YAg2In in Fm-3m | GGA-PBEsol | density 8.564 g/cc | nearest-neighbor distance averaged over all atoms 2.978 Å | cell length a 6.878 Å | Y-site bond length averaged over the 8 nearest neighbours 2.978 Å [measured: a = 6.914 Å (diffraction)]